Simulation summary

Task: estimate the r²SCAN result for SrZrN2 (space group P4/nmm) (at 20 GPa) (remark: doubtful).
Answer: mean electron effective mass 0.31 electron masses

Task: estimate the rSCAN result for BaPbZr2O6 (space group Pmm2) (-3% biaxial strain in the (001) plane).
Answer: mean electron effective mass 0.69 electron masses

Task: estimate the MS2 result for ordered Ga0.5Al0.5N (space group P3m1) (+2% uniaxial strain along [0001], other dimensions held).
Answer: mean electron effective mass 0.22 electron masses

Q: What does PBE give for YGa2Al3N6 (space group P3m1)?
A: The mean electron effective mass is 0.24 electron masses.

Q: What does r2SCAN+D3(BJ) give for ordered Hg0.5Zn0.5S (space group P3m1)?
A: The mean electron effective mass is 0.12 electron masses.

Task: estimate the AM05 result for ordered AlAs0.75P0.25 (space group P3m1).
Answer: mean electron effective mass 0.36 electron masses

Task: estimate the PBEsol result for 8H-SiC (-3% uniaxial strain along [0001]).
Answer: mean electron effective mass 0.38 electron masses
Measurements on unstrained SiC (α, P63mc) find an electron mass of 0.6 m_e (averaged effective mass).

Q: What does SCAN give for BaSrTi2O6 (space group Pmm2)?
A: The mean electron effective mass is 0.70 electron masses.

Task: estimate the PBE+D3(BJ) result for CaCd2P2 (space group P-3m1) (at 6 GPa) (remark: doubtful).
Answer: mean electron effective mass 0.17 electron masses

Task: estimate the rSCAN result for Cs2LiAgCl4 (space group P4mm).
Answer: mean electron effective mass 0.40 electron masses

Task: estimate the LDA (VWN) result for YTaO4 (space group P-4m2) (remark: doubtful).
Answer: mean electron effective mass 0.67 electron masses

Task: estimate the LDA (VWN) result for ordered Sc0.8In0.2N (space group R-3m).
Answer: mean electron effective mass 0.37 electron masses

Task: estimate the PBE result for Sc5Al2N7 (space group R-3m) (on the lattice of Sc5Ga2N7).
Answer: mean electron effective mass 0.32 electron masses

Q: What does PBE give for a two-dimensional crystal of GaTe?
A: The mean electron effective mass is 0.28 electron masses.

Task: estimate the PBE result for CsPbCl2Br perovskite (space group P4/mmm) (-2% uniaxial strain along [100]).
Answer: mean electron effective mass 0.22 electron masses

Q: What does GFN1-xTB (tight binding) give for ordered W0.25Mo0.75S2 (space group Pmm2) (remark: doubtful: it relaxed to a cell whose proportions differ from the given one's by over 8%)?
A: The mean electron effective mass is 0.83 electron masses.

Q: What does PBE+D3 give for InGaP2 (space group Cm) (at 0.5 GPa)?
A: The mean electron effective mass is 0.08 electron masses.
In experiments on InGaP2 (alloy, F-43m), the electron mass is 0.092 m_e (film, optically detected cyclotron resonance).

Task: estimate the PBEsol result for ordered K0.5Li0.5Se (space group P63/mmc).
Answer: mean electron effective mass 0.51 electron masses

Q: What does rVV10 give for AlB2N3 (space group Fmm2)?
A: The mean electron effective mass is 0.65 electron masses.

Q: What does PBEsol give for Sr2ZrSnO6 (space group P4/m) (+0.5% biaxial strain in the (110) plane)?
A: The mean electron effective mass is 0.44 electron masses.

Task: estimate the vdW-DF-cx result for ordered AlAs0.5Sb0.5 (space group P-4m2).
Answer: mean electron effective mass 0.13 electron masses

Q: What does WC give for CaHfS3 (space group P3m1)?
A: The mean electron effective mass is 0.85 electron masses.

Q: What does r2SCAN+D3(BJ) give for PbHgSe2 (space group R3m) (on the lattice of PbHgTe2) (remark: doubtful: the gap is so narrow that the bands may be inverted)?
A: The mean electron effective mass is 0.28 electron masses.

Q: What does PBE give for ZnSc2TiO6 (space group R3)?
A: The mean electron effective mass is 1.91 electron masses.